DFT results

1. AlB2-type NbB2: PET-MAD-S 1.6 (machine-learned potential) E_form -0.78 eV per atom; vs lab value: formation enthalpy = -180 kJ/mol (give or take 0.016, one of five measurements, from −0.60 to −0.85 eV, at 298 K)
2. Hf2CO (space group R-3m): r2SCAN (remark: doubtful: it includes the strain energy of another functional's geometry) E_form -1.92 eV per atom
3. D022 TiAl3 (space group I4/mmm): LAK (remark: doubtful: it includes the strain energy of another functional's geometry) E_form -0.43 eV per atom; vs lab value: formation enthalpy = -146.4 kJ/mol (DO22, 298 K)
4. wurtzite ZnTe (space group P6_3mc): r2SCAN E_form -0.57 eV per atom; vs lab value: ZnTe (zincblende (B3), F-43m): formation enthalpy = -120 kJ/mol (298 K)
5. TiNb3H8 (space group Pm-3m): PBEsol E_form -0.42 eV per atom
6. NbCu (space group P6_3/mmc): PET-OMAD-S (machine-learned potential) E_form 0.57 eV per atom
7. HfMoC (space group P3m1): r2SCAN E_form -0.51 eV per atom
8. TiSiC2 (space group P3m1): MACE-MPA-0 (machine-learned potential) E_form -0.13 eV per atom